## Sb2Se2S (R-3m, rhombohedral)
HSE06 hybrid DFT results
calculated smallest direct gap: 0.17 eV
lab value: Sb2Se2S (alloy, Pnma): band gap 1.25 eV (nanostructure, optical absorption)

## Si5O(PO4)6 (R-3, rhombohedral)
HSE06 hybrid DFT results
calculated smallest direct gap: 7.89 eV

## Ba5O(AsO4)3 (P63/m, hexagonal)
HSE06 hybrid DFT results
calculated smallest direct gap: 3.38 eV

## ordered BeTe0.6Se0.4 (C2, monoclinic)
HSE06 hybrid DFT results
calculated smallest direct gap: 3.25 eV
calculated SOC-corrected band gap: 2.62 eV

## BaNiO3 (P63cm, hexagonal)
HSEsol results
calculated smallest direct gap: 3.40 eV
D_calc: 6.33 g/cc
energy above the convex hull of competing phases: -46 meV per atom

## Sr2GeO4 (I4/mmm, tetragonal)
HSE06 hybrid DFT results
calculated smallest direct gap: 5.07 eV
D_calc: 5.72 g/cc
energy above the convex hull of competing phases: 91 meV per atom

## ScInTe3 (R3m, rhombohedral)
HSE06 hybrid DFT results
calculated smallest direct gap: 1.41 eV

## ordered ZnSe0.25S0.75 (P-43m, cubic)
HSE06 hybrid DFT results
calculated smallest direct gap: 2.95 eV
D_calc: 4.37 g/cc
energy above the convex hull of competing phases: 8 meV per atom

## Zn3AlRhO6 (R3m, rhombohedral)
HSE06 hybrid DFT results
calculated smallest direct gap: 2.87 eV

## Ag2ZnSiSe4 (I-4)
HSE06 hybrid DFT results
calculated smallest direct gap: 1.97 eV
calculated SOC-corrected band gap: 1.92 eV
D_calc: 5.32 g/cc
energy above the convex hull of competing phases: -4 meV per atom

## TlWSbO6 (Ima2, orthorhombic)
HSE06 hybrid DFT results
calculated smallest direct gap: 4.40 eV

## β-NaFeO2-type LiInS2
HSE06 hybrid DFT results
calculated smallest direct gap: 3.32 eV
calculated SOC-corrected band gap: 3.29 eV
lab value: band gap 3.6 eV, band gap 3.56 eV (295 K, optical transmittance)

## Ba3TaSb3O (Pnma)
HSE06 hybrid DFT results
calculated smallest direct gap: 1.38 eV

## CuSbS (Pnma, orthorhombic)
HSE06 hybrid DFT results
calculated smallest direct gap: 0.65 eV

## CaBe2Te3 (Imm2, orthorhombic)
HSE06 hybrid DFT results
calculated smallest direct gap: 2.39 eV
calculated SOC-corrected band gap: 2.17 eV
D_calc: 4.34 g/cc
energy above the convex hull of competing phases: 189 meV per atom

## GaSbSe3 (Pnma)
HSE06+D3 results
calculated smallest direct gap: 1.73 eV
D_calc: 5.86 g/cc
energy above the convex hull of competing phases: 34 meV per atom

## ScNb3O9 (P21/m, monoclinic)
HSE06 hybrid DFT results
calculated smallest direct gap: 4.93 eV
D_calc: 4.58 g/cc
energy above the convex hull of competing phases: 103 meV per atom

## CaNb2O6 (Cmcm, orthorhombic)
HSE06 hybrid DFT results
calculated smallest direct gap: 3.33 eV
D_calc: 4.61 g/cc
energy above the convex hull of competing phases: 80 meV per atom
lab value: CaNb2O6 (fersmite, Pbcn): density 4.79 g/cm³ (natural mineral, about 6 wt% rare-earth oxides and 2 wt% TiO2)

## Mg2GaSbN4 (Pmn21, orthorhombic)
HSE06 hybrid DFT results
calculated smallest direct gap: 2.64 eV

## Ca7Mo4O19 (C2/m, monoclinic)
HSE06 hybrid DFT results
calculated smallest direct gap: 3.50 eV
D_calc: 4.43 g/cc
energy above the convex hull of competing phases: 109 meV per atom

## ZnAlPS (Pmn21, orthorhombic)
HSE06 hybrid DFT results
calculated smallest direct gap: 2.93 eV

## ordered Cd0.2Zn0.8Te (P3m1, trigonal)
HSE06 hybrid DFT results
calculated smallest direct gap: 1.86 eV

## InSe (I4/mmm)
HSE06+D3 results
calculated smallest direct gap: 1.57 eV
calculated SOC-corrected band gap: 0.10 eV
D_calc: 6.79 g/cc
energy above the convex hull of competing phases: 22 meV per atom
lab value: InSe (layered): smallest direct gap 1.42 eV (optical); InSe (phase not stated): band gap 1.3 eV (300 K); InSe (rhombohedral, R3m): density 5.53 g/cm³

## ilmenite-type MgSnO3 (R-3)
HSE06 hybrid DFT results
calculated smallest direct gap: 4.82 eV
D_calc: 5.64 g/cc
energy above the convex hull of competing phases: 15 meV per atom